Calculated properties

Calculations on Nb1 O4 Sc1 in P-4m2, tetragonal with PBE yield a crystallographic density D_x of 5.150 g/cc, a mean NN distance of 2.015 Å, a unit cell dimension a of 3.516 Å, a length of lattice vector c of 5.266 Å and an average distance from the Sc site to its 4 nearest neighbors of 2.056 Å.
With LDA, we obtain for cubic SrTiO3 in Pm-3m (+2% biaxial strain in the (001) plane, other dimensions held) (remark: doubtful) a m_h* (harmonic average over directions) of 1.175 mₑ.
Calculations on C2 Ge2 Si3 Sn1 in P3m1, trigonal with rev-vdW-DF2 yield a unit cell dimension a of 3.170 Å, a length of lattice vector c of 14.88 Å, a crystallographic density D_x of 4.771 g/cc and a mean NN distance of 2.147 Å.
Calculations on LaPd2Ge3 in P6/mmm with PBEsol yield a ΔH_f of -0.64 eV per atom.
Calculations on In1 N3 Sc2 in P-3m1, trigonal with HSEsol yield a calculated min. direct gap of 3.293 eV.
In the lab, CdSe0.4Te0.6 (alloy) at ambient pressure shows a band gap of 1.32 eV (minimum of gap versus composition). Calculations on Cd5 Se2 Te3 in I-4m2, tetragonal (under 4 GPa) with HSE06 yield a calculated energy gap of 1.50 eV.
Calculations on Si4 Ti3 Zr1 in Pmmm, orthorhombic with PET-OMat-S (machine-learned potential) yield an atomic volume of 15.5 Å^3/atom.
Calculations on Ti2NF2Cl in Pmmm with SevenNet-0 (machine-learned potential) yield a ΔH_f of -2.31 eV per atom.
In experiments on unstrained As1 In1 (F-43m), a = 6.057 Å (300 K). In experiments on unstrained As1 In1 (sphalerite, F-43m), the density is 5.66 g/cm³. Calculations on As1 In1 (+2.4% equibiaxial strain in (111)) with PBEsol yield a unit cell dimension a of 6.160 Å, a crystallographic density D_x of 5.397 g/cc, a mean NN distance of 2.643 Å, a distance from indium to the closest atom in its first coordination shell of 2.643 Å, a longest In–X distance (X = first-shell neighbor) of 2.676 Å and an out-of-plane strain ε_⊥ for the (111) orientation of -1.459 %.
Calculations on cubic BaSnO3 in Pm-3m, cubic (uniaxial strain ∥ [111]: -1%) with PBEsol yield an E(ε) − E(0) of 1.163 meV/atom and a σ (uniaxial, tension positive) of -2.453 GPa.
As measured, NbFeSb (F-43m) has a Debye temperature of 375 K (polycrystal, calorimetric, C/T vs T² fit below 11 K). With PET-OMat-S (machine-learned potential), we obtain for half-Heusler NbFeSb a polycrystalline longitudinal elastic wave velocity v_l of 5.565 km s⁻¹, a transverse elastic wave velocity in the polycrystal of 3.227 km s⁻¹ and a Debye temperature (elastic) of 409.5 K.
With LDA, we obtain for Si4 Ta1 V1 in P2, monoclinic (+3% equibiaxial strain in (001)) a longest Si–X distance (X = first-shell neighbor) of 3.227 Å and an out-of-plane strain ε_⊥ for the (001) orientation of -1.201 %.
With PBE0@PBE, we obtain for O8 Si1 Zr3 in P2/m, monoclinic a calculated energy gap of 5.37 eV.
Calculations on C2 Si1 in P-3m1, trigonal (-1% equibiaxial strain in (0001)) with optB86b-vdW (remark: doubtful: the gap is so narrow that the bands may be crossed or inverted) yield a calculated energy gap of 0.11 eV.
With PBE, we obtain for Ge1 Li8 O8 Si1 in Amm2, orthorhombic (uniaxial strain ∥ [010]: +1.6%) a m_h* (harmonic average over directions) of 2.588 mₑ.
With RPBE, we obtain for Al1 Au3 La1 Si1 in P2/m, monoclinic an atomic volume of 20.4 Å^3/atom.
Calculations on InAl5 in P2/m with LDA (VWN) (remark: doubtful: the k-mesh, or the interpolation on it, may be too coarse) yield a near-Fermi-level density of states (DOS, window half-width ≈ 0.2 eV) of 0.369 states/eV per atom.
Calculations on YSc2Ga3N6 in C2 (on the lattice of YSc2Al3N6) with LDA yield an electron effective mass m* of 0.44 mₑ.
With vdW-DF, we obtain for Sn2Si3CGe4 in R3m a ΔH_f of 0.41 eV per atom.
In experiments on Al0.5Ga0.5N (alloy, P63mc), the electronic permittivity is 4.4 (film, in the basal plane, infrared ellipsometry). Calculations on Al1 Ga1 N2 in P3m1, trigonal (in the AlInN2 lattice) with AM05 yield a mean electronic dielectric constant ε_∞ of 6.036 and a n_∞ (orientational average) of 2.457.
With PBE0@PBE, we obtain for Ge1 S5 Se3 Sn3 in Pm, monoclinic (+1.6% equibiaxial strain in (001)) a calculated energy gap of 1.77 eV.
With SCAN, we obtain for V5MoN6 in P-6m2 a near-Fermi-level density of states (DOS, window half-width ≈ 0.4 eV) of 0.217 states/eV per atom.
Calculations on an ultrathin sheet of Mo1 S1 Se1 with HSE06@PBE (remark: doubtful) yield an ionization potential of 6.15 eV.
Experiment gives GeO2 (P42/mnm) a band gap of 4.68 eV (rutile). Calculations on rutile GeO2 in P42/mnm with GW (G₀W₀@PBE) yield a calculated energy gap of 3.06 eV.